Computed values

We ran HSE06 hybrid DFT on Ca3(BO3)2 in R-3c and found that its calculated band-gap energy is 6.75 eV.
We ran phonons at Γ and the response to a field (r2SCAN+rVV10) on defect chalcopyrite cadmium aluminum selenide in I-4 and found that its relative permittivity ε_r (static, AMSET input) is 8.4 and its effective PO phonon energy ħω_PO is 29 meV.
When In5P3S3 in Cm (temperature: 900, bands: hse06, carriers: electrons, doping: 19) is calculated with phonons at Γ and the response to a field (r2SCAN), the relative permittivity ε_r (static, AMSET input) is 10.9 and the effective PO phonon energy ħω_PO is 32 meV.
We ran r2SCAN's bands fitted to HSE06's (with spin-orbit coupling) on Ag2CdGeTe4 in Pc (temperature: 600, bands: hse06, carriers: holes, doping: 19) and found that its E_CBM − E_VBM of the bands used (HSE06+SOC) is 0.73 eV.
When Sr2VBr6 in C2/m is calculated with r2SCAN+U+rVV10 (remark: the magnetic order is undecided), the maximum local magnetic moment is 2.61 Bohr magnetons, the volume magnetization μ_0M is 0.13 T and the FM stabilisation energy against the most favourable competing order is 0.0 meV per magnetic atom.
We ran r2SCAN meta-GGA on TaZnAl in Cmcm and found that its B_0 is 169 GPa.
We ran HSE06 hybrid DFT on AgIn5Te8 in P-42m and found that its formation energy from the elements is -0.43 eV per atom. When it is measured, the formation enthalpy is -0.375 eV per atom (at 298 K, by electromotive force measurements).
When a (02-21)-oriented surface of Ba2PrSbO6 in R-3 is calculated with r2SCAN meta-GGA (remark: may be polar), the specific surface energy is 1.35 J m-2.
We ran r2SCAN+rVV10 on Ba4O3 in R-3m and found that its formation energy from the elements is -2.38 eV per atom.
When BaSrO2 in R-3m is calculated with an optimally tuned hybrid with spin-orbit coupling, the calculated band-gap energy is 4.70 eV.
We ran PBEsol, for the best-conducting or the mean polarisation on Zr5AlSn2 in I4/mcm (wavelength: 633, thickness: 10) (remark: above a zero of ε1 at 1.71 eV that is too damped to count) and found that its first plasmon energy E_p (best-conducting or mean polarisation) is 16.04 eV.
We ran r2SCAN meta-GGA on MgZn2-type KAu2 and found that its volumetric mass density is 10.53 g/cm3, its formation energy ΔE_cp relative to the most competing phases is -1 meV/atom, its E_coh is 2.90 eV per atom and its Fermi-level density of states is 0.22 per eV per atom.